DFT results

When orthorhombic Zn8N4HF3 (C222, orthorhombic) is calculated with PET-MAD-S 1.6 (machine-learned potential), the formation energy per atom is -0.70 eV atom⁻¹. When V_Si× (site 3 of 4) in trigonal Si4GeSn3 (P3m1, trigonal) (cell size N_atoms = 32) is calculated with r2SCAN meta-GGA, the average DOS within approximately ±0.4 eV of the Fermi level is 0.130 states/eV per atom. When V_N× (site 3 of 6) in trigonal Sc2GaAl3N6 (P3m1, trigonal) (48-atom cell, chemical potentials of the pure elements) is calculated with MACE-MPA-0 (machine-learned potential), the energy of formation is 3.05 eV. We ran PET-OMat-S (machine-learned potential) on tetragonal CaMg2Ag4 (I4/mmm, tetragonal) and found that its volume is 20.9 Å^3/atom. When the (10-10) hexagonal GdPdAl surface (6.2 Å thick film) is calculated with HSE06 hybrid DFT (remark: doubtful), the average DOS within approximately ±0.2 eV of the Fermi level is 0.541 states/eV per atom. When Hf_Zr× (site 2 of 3) in rhombohedral HfZr3WC5 (R3m, rhombohedral) (cell size N_atoms = 30) is calculated with r2SCAN meta-GGA, the avg. 1NN radial relaxation around the defect (+ outward, − inward) is -0.016 Å. When the (0001) trigonal La2Pt6Zn surface (P-3m1, trigonal) (12.1 Å thick film) is calculated with PET-MAD-S 1.6 (machine-learned potential), the specific surface energy is 1.03 J/m2. When triclinic BiTe2Br4 (P-1, triclinic) is calculated with SCAN+rVV10 (remark: doubtful: it includes the strain energy of another functional's geometry), the formation energy per atom is -0.62 eV atom⁻¹. When the (111) L12 YTl3 surface (5.4 Å thick film) is calculated with r2SCAN meta-GGA, the average nearest-neighbor distance is 3.123 Å, the distance between the top and bottom atomic planes of the slab is 2.965 Å and the separation of the closest pair of atoms is 3.115 Å. When tetragonal RbNa2NiO2 (I4/mmm, tetragonal) is calculated with DFT (PBEsol), the computed E_g is 0.00 eV. We ran r2SCAN meta-GGA on orthorhombic WRh3 (Pmmn, orthorhombic) and found that its formation energy per atom is -0.27 eV atom⁻¹. When a (110) film of Cu4Al (about 12 Å thick ({210} on the underlying cubic axes)) is calculated with HSE06 hybrid DFT, the electron work function is 4.14 eV. When Mg2Sc2Cu (I4/mmm) is calculated with DFT (PBEsol), the volume is 20.2 Å^3/atom. We ran DFT (PBEsol) on the (100) monoclinic SrTeF6 surface (C2/m, monoclinic) (8.9 Å thick film) and found that its electron affinity (EA) is 2.62 eV. When a neutral Pd vacancy (site 1 of 4) in PtPd9Au2 (P4/mmm) (24-atom cell) is calculated with r2SCAN+SOC, the average DOS within approximately ±0.4 eV of the Fermi level is 1.305 states/eV per atom. We ran GAM on the (110) monoclinic Rb2CdZn2O4 surface (C2/m, monoclinic) (13.1 Å thick film) (remark: doubtful: the cells may differ in a second way, such as a distortion that only some of them made, so their differences needn't come from the stated change) and found that its computed lowest direct bandgap is 1.718 eV. When Fe substituting for V (next to 8 Ni and 4 V) in V3Ni5 (Pbam) (1 in 12) is calculated with HSE06 hybrid DFT (remark: doubtful: the average over energy may be far from the value at the Fermi level itself, and can even change the other way), the average DOS within approximately ±0.4 eV of the Fermi level is 0.586 states/eV per atom. When the (101) tetragonal Hf2Ti4In2C surface (I4/mmm, tetragonal) (19.6 Å thick film) is calculated with PET-OMAD-S (machine-learned potential), the specific surface energy is 1.59 J/m2. We ran DFT (PBEsol) on orthorhombic Ir2CoNiRh2Al8 (Imm2, orthorhombic) and found that its average DOS within approximately ±0.4 eV of the Fermi level is 0.413 states/eV per atom and its mixing energy relative to IrCoRhAl4 and IrNiRhAl4 in the Amm2 structure is 0.649 meV/atom. We ran HSE06 hybrid DFT on Ni_Ir (next to 10 Ir and 2 Ti) in cubic TiIr7 (Fm-3m, cubic) (1 out of 28) and found that its average DOS within approximately ±0.4 eV of the Fermi level is 0.509 states/eV per atom. When the (110) tetragonal SrCaO2 surface (P4/mmm, tetragonal) (22.3 Å thick film) is calculated with HSE06 hybrid DFT (remark: doubtful: two programs disagree under PBEsol), the computed E_g is 3.67 eV. When Mn_Co× (next to 2 Co, 4 Mn and 6 Ni) in orthorhombic Mn3Co4Ni5 (Amm2, orthorhombic) (24-atom cell, chemical potentials of the pure elements) is calculated with HSE06 hybrid DFT (remark: doubtful: it includes the strain energy of another functional's geometry), the energy of formation is 1.54 eV. We ran DFT (PBEsol) on monoclinic Sc6O5 (C2/m, monoclinic) (remark: without LO-TO splitting) and found that its ω_max(Γ) is 480 cm^-1. When the (100) orthorhombic Ca2PtO4 surface (Pbam, orthorhombic) (14.3 Å thick film) is calculated with optB86b-vdW, the electron affinity (EA) is 4.13 eV. We ran r2SCAN+D3(BJ) on monoclinic Y6Zn3Si2Ge (C2/m, monoclinic) and found that its average DOS within approximately ±0.4 eV of the Fermi level is 0.457 states/eV per atom and its mixing energy relative to Y2ZnSi and Y2ZnGe in the P4/mmm structure is 0.063 meV/atom. We ran DFT-LDA on orthorhombic CaAg2Sn (Pmmn, orthorhombic) and found that its average DOS within approximately ±0.4 eV of the Fermi level is 0.238 states/eV per atom. We ran HISS on the (0001) rhombohedral Fe3Ni surface (R-3m, rhombohedral) (4.0 Å thick film) and found that its electron work function is 3.69 eV. When the (10-11) rhombohedral Ti3In2 surface (R-3m, rhombohedral) (11.7 Å thick film) is calculated with DFT (PBEsol), the magnetic moment is 0.15 μB/atom. We ran DFT (PBEsol) on orthorhombic Cu2GeSe3 (Cmc21, orthorhombic) and found that its volume is 21.2 Å^3/atom. In experiments on Cu2GeSe3 (Cc), the volume is 21.48 Å³/atom (293 K, diffraction). We ran DFT (PBEsol) on V_Cl× (6-fold site) in tetragonal CsCl2 (I4/mmm, tetragonal) (cell size N_atoms = 30) (remark: doubtful) and found that its computed largest E_g near the Fermi energy is 1.060 eV. When the (001) orthorhombic ZrP2O7 surface (Pnnm, orthorhombic) (8.2 Å thick film) is calculated with r2SCAN meta-GGA, the specific surface energy is 1.35 J/m2. When TiAl3 (C2/m) is calculated with HISS+SOC, the average DOS within approximately ±0.4 eV of the Fermi level is 0.340 states/eV per atom.